BeZn2S2Se [P3m1, No. 156]; DFT (r2SCAN); CBM effective mass 0.21 m_0
NbPtS4 [P-3m1, No. 164]; r2SCAN+D3(BJ); N(E) within ~0.2 eV of E_F 0.366 states/eV per atom
AgIn2 [C2/m, No. 12]; DFT-LDA; average volume per atom 20.9 A^3/atom [measured: AgIn2 (I4/mcm): volume 22.17 Å³/atom (diffraction)]
CsGeI2Br [Pmmm, No. 47]; GW (G₀W₀@PBE); theoretical E_g^dir 2.623 eV
SeMoO6 [Amm2]; revTPSS; N(E) within ~0.2 eV of E_F 0.240 states/eV per atom
PbTiO2S [P4mm, No. 99]; DFT (r2SCAN); theoretical band gap 1.31 eV
HfSiC2 [P63mc, No. 186]; revPBE; average volume per atom 13.5 A^3/atom
HfCoGe2Si2 [R3m, No. 160], biaxial ε_∥ = -3%, (11-20) plane; DFT (r2SCAN); N(E) within ~0.2 eV of E_F 0.250 states/eV per atom